First-principles data

Pb₂SeTe (R3̄m, no. 166), -1.5% biaxial strain in the (0001) plane / r²SCAN / cell volume per atom: 31.6 Å³ per atom
Nb2RuCu (Fm-3m) / BEEF-vdW / cell volume per atom: 15.9 Å³ per atom
half-Heusler TiNiGe (F-43m) / rSCAN / cell volume per atom: 14.7 Å³ per atom
MnCs₂I₅Br (I4mm, no. 107) / LDA / cell volume per atom: 36.1 Å³ per atom
ScBiSe3 (P21/m) / r²SCAN / cell volume per atom: 28.2 Å³ per atom
HfLu₂C₂ (Immm, no. 71) / r²SCAN+SOC / cell volume per atom: 16.7 Å³ per atom
MgS (magnesium sulfide) (P4₂/mnm, no. 136), +1% biaxial strain in the (110) plane / PBEsol / cell volume per atom: 23.7 Å³ per atom; vs measured: unstrained MgS (Fm-3m): volume = 17.61 Å³/atom (diffraction)
zinc-blende cadmium selenide (F4̄3m, no. 216) / PBEsol+D3(BJ) / cell volume per atom: 27.2 Å³ per atom; vs measured: CdSe (P63mc): volume = 28.05 Å³/atom (diffraction)